Computed values

Task: estimate the HSE06 result for BiSbTe₃ (P2/m).
Answer: calculated smallest direct gap 0.343 eV

Q: What does GGA-PBE give for the (11-20) surface of B4N2AsP (R3m) (5.9 Å film)?
A: The calculated smallest direct gap is 0.851 eV.

Q: What does GGA-PBE give for the (110) Sc₃In₂N₅ surface (C2/m) (9.1 Å film)?
A: The calculated smallest direct gap is 0.738 eV.

Task: estimate the PBE0@PBE result for the (110) cubic CsO₄Cl surface (8.6 Å film) (remark: doubtful: the cell's symmetry or starting geometry may have kept it from a lower structure).
Answer: calculated smallest direct gap 7.309 eV

Task: estimate the LDA result for the (100) In₅As₄Sb surface (I4̄m2) (6.6 Å film).
Answer: calculated smallest direct gap 0.688 eV

Q: What does HSE06 give for the (101̄0) Sc₂InN₃ surface (P3̄m1) (14.0 Å film)?
A: The calculated smallest direct gap is 0.915 eV.

Q: What does HSE06@PBE give for the (100) surface of alpha-PbO2-type GeO2 (Pbcn) (8.6 Å film)?
A: The calculated smallest direct gap is 3.759 eV.
Measurements on bulk GeO2 (rutile, P42/mnm) find a band gap of 4.68 eV.

Q: What does HSE06 give for the (110) surface of AlSb (F-43m) (13.2 Å film)?
A: The calculated smallest direct gap is 1.941 eV.
When bulk AlSb (F-43m) is measured, the smallest direct gap is 2.3 eV.